DFT results

PBEsol run on L10 GaMn [P4/mmm], +2% uniaxial strain along [110] (remark: not the ground state) finished: lattice constant a = 2.780 Å, lattice constant c = 3.301 Å, density = 8.122 g/cm³, mean distance to the nearest neighbour = 2.537 Å, shortest distance from Mn to its first shell of neighbours = 2.537 Å, longest distance from Mn to its first shell of neighbours = 2.780 Å
r2SCAN+D3(BJ) run on NbS4Se2Sn2 [C2/m], -1.5% biaxial strain in the (001) plane finished: lattice constant a = 13.41 Å, lattice constant b = 3.543 Å, lattice constant c = 8.905 Å, density = 4.969 g/cm³, mean distance to the nearest neighbour = 2.532 Å, shortest distance from S to its first shell of neighbours = 2.497 Å
HSE06 run on NaZn4As3 [R-3m] finished: lattice constant a = 4.160 Å, lattice constant c = 32.95 Å, density = 5.138 g/cm³, mean distance to the nearest neighbour = 2.557 Å, shortest distance from Zn to its first shell of neighbours = 2.453 Å, longest distance from Zn to its first shell of neighbours = 2.631 Å [experiment: a = 4.169, c = 32.86 Å (200 K, diffraction)]
r2SCAN run on CaAgTe2 [P4/mmm] finished: lattice constant a = 4.352 Å, lattice constant c = 6.136 Å, density = 5.760 g/cm³, mean distance to the nearest neighbour = 3.068 Å